Calculated properties

Within revPBE, rock-salt NbC in Fm-3m is found to have an average volume per atom of 11.4 A^3/atom. As measured, it has a volume of 11.16 Å³/atom (diffraction).
Within HSE06, indium nitride is found to have a c-axis lattice parameter of 5.699 angstrom. Measurements on it find a = 3.54, c = 5.74 Å (wurtzite).
Within LDA, Na3Li(SO4)2·6H2O in R3c, No. 161 is found to have an isotropic modulus of rigidity of 18.2 GPa, an E (polycrystalline average) of 47.7 GPa, an isotropic Poisson ratio ν of 0.310, an elastic tensor component C11 of 69.0 GPa, an elastic tensor component C12 of 30.3 GPa and an elastic tensor component C13 of 27.5 GPa.
Within PBE, Na2S6Sn2Zn in Fdd2, No. 43 is found to have a unit cell dimension a of 13.158 angstrom, a length of lattice vector b of 24.021 angstrom and a c-axis lattice parameter of 7.423 angstrom. Measurements on it find a = 12.951, b = 23.58, c = 7.285 Å (293 K, diffraction, on the paper's own axes).
orthorhombic chrome carbide was studied in r2SCAN+D3, where its ΔHf equals -0.03 eV per atom. When it is measured, the formation enthalpy is -87.8 kJ/mol (orthorhombic, 298 K).
Within optB86b-vdW, AlCNb2 MAX phase in P6_3/mmc, No. 194 is found to have an elastic tensor component C33 of 300 GPa, an elastic tensor component C44 of 143 GPa and an elastic tensor component C66 of 111 GPa.
Fe2MnSi in Fm-3m, No. 225 was studied in vdW-DF-cx, where its spin moment at the Fe site equals 0.51 μB and its spin moment at the Mn site equals 2.44 μB. In experiments on it, the ordered moment is 2.3 μB (L2_1 full Heusler, for Mn, neutron diffraction).
Within optB88-vdW, lillianite (Bi2Pb3S6) is found to have an isotropic modulus of rigidity of 12.3 GPa, an E (polycrystalline average) of 34.3 GPa, an isotropic Poisson ratio ν of 0.391, an elastic tensor component C11 of 92.7 GPa, an elastic tensor component C12 of 40.5 GPa and an elastic tensor component C13 of 31.5 GPa.
BaGa2O8Si2 in C2/c, No. 15 was studied in revPBE+D3, where its theoretical minimum vertical gap between the valence and conduction bands equals 4.24 eV.
Within PBE+U, O'3-NaNiO2 in C2/m is found to have an isotropic modulus of rigidity of 62.3 GPa, an E (polycrystalline average) of 153 GPa, an isotropic Poisson ratio ν of 0.229, an elastic tensor component C11 of 158 GPa, an elastic tensor component C12 of 59.9 GPa and an elastic tensor component C13 of 44.9 GPa.
β-germanium disulfide (lattice parameters and atomic positions from r2SCAN+rVV10) was studied in mBJ, where its theoretical minimum vertical gap between the valence and conduction bands equals 3.33 eV.
Within MS2, MoSi2-type Al2Os is found to have a unit cell dimension a of 3.150 angstrom and a c-axis lattice parameter of 8.314 angstrom. Experiment gives Al2Os (I4/mmm) a = 3.162, c = 8.302 Å.
cubic niobium-tin was studied in optB86b-vdW, where its unit cell dimension a equals 5.284 angstrom. Experimentally, it has a = 5.295 Å (powder, 300 K, synchrotron X-ray diffraction).
Within revPBE+D3, rhombohedral Bi in R-3m is found to have an elastic tensor component C33 of 50.0 GPa, an elastic tensor component C44 of 24.7 GPa and an elastic tensor component C66 of 31.3 GPa. When it is measured, the C33 is 38.2 GPa (single crystal, 298 K, adiabatic), the C44 is 10.84 GPa (single crystal, 298 K) and the C66 is 19.4 GPa (single crystal, 301 K).
spinel FeO4V2 was studied in HSE06, where its spin moment at the Fe site equals 3.37 μB and its spin moment at the V site equals 1.56 μB. When FeO4V2 (Fd-3m) is measured, the ordered moment is 0.85 μB (spinel, for V).
Within r2SCAN+rVV10, alunite (Al3H6KO14S2) is found to have a ΔHf of -2.04 eV per atom. In the lab, it shows a formation enthalpy of -5170 kJ/mol (alunite, 298 K).
B20 osmium monosilicide (geometry optimized with r2SCAN) was studied in PBEsol+DMFT at 600 K with a fixed double counting, paramagnetic, where its theoretical E_gap equals 0.50 eV. Experiment gives it a band gap of 0.34 eV (direct).
TmNi2B2C in I4/mmm was studied in B3LYP, where its θ_Debye equals 435 K. In the lab, TmNi2B2C (phase not stated) shows a Debye temperature of 320 K (1.5 to 400 K, calorimetric, specific heat).
strontium copper oxychloride in I4/mmm, No. 139 was studied in r2SCAN+D4, where its average volume per atom equals 17.5 A^3/atom. Experimentally, Sr2CuO2Cl2 (I4/mmm) has a volume of 17.63 Å³/atom (diffraction).
Within r2SCAN+D3, rhenium tetraboride in P6_3/mmc, No. 194 is found to have a unit cell dimension a of 2.918 angstrom and a c-axis lattice parameter of 10.758 angstrom. In experiments on ReB4 (P63/mmc), a = 2.93, c = 10.815 Å (hexagonal, puckered boron layers linked by B2 dumbbells, 300 K, synchrotron powder XRD).
sillenite Bi12O20Ti (geometry optimized with r2SCAN) was studied in HSE06 with spin-orbit coupling, where its theoretical minimum vertical gap between the valence and conduction bands equals 3.49 eV.
Within PET-OMat (a learned potential that was trained on PBE), at its own relaxed structure and not DFT's, CsCl-type IrZr is found to have a ΔHf of -0.79 eV per atom.
Ta4AlC3 in P63/mmc was studied in PBEsol, where its average volume per atom equals 12.6 A^3/atom. As measured, Ta4AlC3 (P63/mmc) has a volume of 12.64 Å³/atom (293 K, diffraction).
bismuth tantalate in Pnna, No. 52 was studied in revPBE+D3, where its high-frequency relative permittivity equals 5.84.
Within PBE+D3, AgGdGe in P-62m, No. 189 is found to have a longitudinal wave velocity vl of 4.19 km/s, a transverse speed of sound of 2.41 km/s and a θ_Debye of 290 K.
Within rVV10, lithium trivanadate in P2_1/m, No. 11 is found to have a unit cell dimension a of 6.654 angstrom, a length of lattice vector b of 3.581 angstrom, a c-axis lattice parameter of 11.845 angstrom and an interaxial angle β of 104.16 °.
Within rev-vdW-DF2, ordered chalcopyrite zinc tin phosphide is found to have an isotropic modulus of rigidity of 38.9 GPa, an E (polycrystalline average) of 97.8 GPa, an isotropic Poisson ratio ν of 0.258, an elastic tensor component C11 of 101 GPa, an elastic tensor component C12 of 50.6 GPa and an elastic tensor component C13 of 50.0 GPa.
Within G0W0 from HSE06, β-gallium(III) selenide in Cc, No. 9 (geometry optimized with r2SCAN) is found to have a theoretical minimum vertical gap between the valence and conduction bands of 2.65 eV. When it is measured, the band gap is 1.98 eV (β, 300 K, electrical).
Within PBEsol-1/2, GdS3Sc in Pnma, No. 62 (geometry optimized with r2SCAN) is found to have a theoretical minimum vertical gap between the valence and conduction bands of 2.47 eV. Experiment gives it a band gap of 2.1 eV (optical band gap).
Within r²SCAN, eta-Ni2OTi4 is found to have a unit cell dimension a of 11.285 angstrom. As measured, it has a = 11.328 Å (diffraction).
Within r2SCAN+U, tephroite (manganese orthosilicate) is found to have a ΔHf of -2.53 eV per atom. Experiment gives it a formation enthalpy of -413.3 kcal/mol (tephroite, 298 K).
1T-platinum disulfide in P-3m1, No. 164 was studied in LAK, where its average volume per atom equals 20.8 A^3/atom. When it is measured, the volume is 18.26 Å³/atom (diffraction).